Simulation summary

compound & symmetry & case & method & remark & result & experiment \\
\hline
AlBaSi & P-6m2 & same cell size and shape as BaAlGe & DFT-PBEsol & doubtful & electron-phonon resistivity at 300 K 74 μΩ-cm & - \\
Cu2As & P4/nmm & - & PET-OMAD-S (machine-learned potential) & without LO-TO splitting & ω_max(Γ) 234 cm-1 & - \\
hcp Y & P63/mmc & - & DFT-r2SCAN & - & volume 34 Å³/atom & volume = 33.79 Å³/atom (diffraction) \\
InAuSb & P4/nmm & - & DFT-PBEsol & - & E_form -0.1 eV atom⁻¹ & - \\
Cu & - & 1.5 GPa & PW91 & - & density of states N(E) averaged over approximately E_F ± 0.2 eV 0.301 states/eV per atom; average Fermi velocity 11.00 10⁵ m/s; free-carrier plasma energy averaged over all directions 8.990 eV; directionally averaged resistivity–mean free path product 6.735 10⁻¹⁶ Ω m² & Cu (Fm-3m) at ambient pressure: plasma energy = 8.8 eV (by fitting optical data) \\
ZnO & - & ε_biax = -0.75% in the (0001) plane & DFT-PBE & - & m_h* (harmonic average over directions) 0.438 m0 & unstrained ZnO (wurtzite, P63mc): hole mass = 0.59 m_e \\
half-Heusler HfNiSn & F-43m & at 8 GPa & DFT-PBEsol & - & lattice parameter a 5.933 Å; D_calc 11.32 g/cm3; average nearest-neighbor distance 2.569 Å; minimum first-shell distance around Hf 2.569 Å; maximum first-shell bond length around hafnium 2.569 Å; relative volume variation -4.947 % & HfNiSn (AgAsMg type, F-43m) at ambient pressure: density = 10.5 g/cm³ (powder, X-ray density); HfNiSn (F-43m) at ambient pressure: a = 6.091 Å (powder XRD) \\
Si & - & - & PET-OMat-S (machine-learned potential) & - & volume 20 Å³/atom & volume = 20.02 Å³/atom (298 K, diffraction) \\
Nb2TaCN2 & P-6m2 & - & DFT-PBEsol & - & E_form -1.0 eV atom⁻¹ & - \\
B1 SrS & - & - & DFT-PBEsol & - & lattice thermal conductivity (κ_xx + κ_yy + κ_zz)/3 at 300 K 12.45 W/(m K); isotopically pure lattice thermal conductivity κ_pure at 300 K, averaged over x, y and z 12.55 W/(m K) & - \\
MgO & - & [001], [110] shear strain component = +3.38% & DFT-PBEsol & - & average nearest-neighbor distance 2.108 Å; minimum first-shell distance around Mg 2.108 Å; maximum first-shell bond length around magnesium 2.109 Å & - \\
wurtzite InN & P63mc & +2.4% uniaxial strain along [11-20] & DFT-PBEsol & - & isotropic aggregate V_S 2.807 km/s; Debye temperature (elastic) 375.1 K & unstrained InN (wurtzite, P63mc): Debye temperature = 660 K (calorimetric, calorimetry) \\
gamma-CuBr & - & 1.5 GPa & DFT-PBEsol & - & volume 21 Å³/atom & CuBr (F-43m) at ambient pressure: volume = 23.09 Å³/atom (diffraction) \\
ordered Ga0.25Al0.75N & I-42m & ε_biax = -1.5% in the (100) plane & HSE06@PBE & - & calculated bandgap 4.6 eV & Ga0.25Al0.75N (alloy, P63mc): band gap = 5.2 eV (film, doped, 295 K, photoluminescence) \\
ZrMoN2 & P-6m2 & - & DFT-r2SCAN & - & basal-plane ρλ 16.81 10⁻¹⁶ Ω m²; ρλ along the c-axis 29.99 10⁻¹⁶ Ω m² & - \\
wurtzite CdS & P63mc & at 1.5 GPa & PBE+D3 & - & m_h* (harmonic average over directions) 0.354 m0 & CdS (wurtzite, P63mc) at ambient pressure: hole mass = 0.8 m_e \\
TaW2N3 & P-6m2 & - & DFT-PBEsol & - & D_calc 15.96 g/cm3; average nearest-neighbor distance 2.188 Å; lattice parameter a 2.875 Å; c lattice constant 8.587 Å; average nearest-neighbor distance at the 6-coordinate W site 2.185 Å & - \\
rutile SnO2 & P42/mnm & +0.75% biaxial strain in the (001) plane & PET-MAD-S 1.6 (machine-learned potential) & - & strain energy per atom 1.333 meV/atom; mean in-plane stress σ_∥ (positive = tensile) 2.316 GPa & - \\
PtCu2Al & Fm-3m & - & DFT-r2SCAN & - & D_calc 11.07 g/cm3; average nearest-neighbor distance 2.572 Å; lattice parameter a 5.939 Å; average nearest-neighbor distance at the 8-coordinate Pt site 2.572 Å & - \\
Li2RhAl & F-43m & on the lattice of Li2AgAl & DFT (LDA) & without LO-TO splitting & ω_max(Γ) 393 cm-1 & - \\
antifluorite Li2Se & - & - & PET-OMAD-S (machine-learned potential) & - & volume 18 Å³/atom & volume = 18.05 Å³/atom (diffraction) \\
fcc Zr & - & - & PET-OMAD-S (machine-learned potential) & - & elastic stiffness constant C11 77.03 GPa; elastic stiffness constant C12 82.63 GPa; elastic stiffness constant C44 31.81 GPa & - \\
InCuAg & F-43m & - & revPBE & - & E_form 0.2 eV atom⁻¹ & - \\
Zn2MgS3 & I-4m2 & - & DFT-PBEsol & without LO-TO splitting & ω_max(Γ) 385 cm-1 & - \\
B2NAs & P-4m2 & +1.5% uniaxial strain along [110] & DFT-PBEsol & - & volume 10 Å³/atom & - \\
ScInN2 & R-3m & +2.4% biaxial strain in the (10-10) plane, other dimensions held & DFT-PBEsol & - & strain energy per atom 18.68 meV/atom; mean in-plane stress σ_∥ (positive = tensile) 10.04 GPa & - \\
LiLaSi & P6_3/mmc & - & DFT-PBEsol & - & incompressibility 58 GPa & - \\
orthorhombic Ca2Si & - & - & DFT (LDA) & doubtful: the gap is so narrow that the bands may be crossed or inverted & calculated bandgap 0.0 eV & band gap = 0.9 eV (298 K, from conductivity slope or optical absorption edge, not stated which) \\
Nb3VFe4Sb4 & P-43m & - & DFT-PBEsol & - & polycrystalline longitudinal sound velocity 5.759 km/s; isotropic aggregate V_S 3.009 km/s; Debye temperature (elastic) 392.0 K & - \\
Ga2PN & P-4m2 & - & DFT-PBEsol & - & calculated bandgap 0.0 eV & - \\
Al2LaCu3O6 & C2/m & - & DFT-PBEsol & - & volume 12 Å³/atom & - \\
Co2ZrSi2 & Fmmm & - & DFT-PBEsol & - & incompressibility 200 GPa & - \\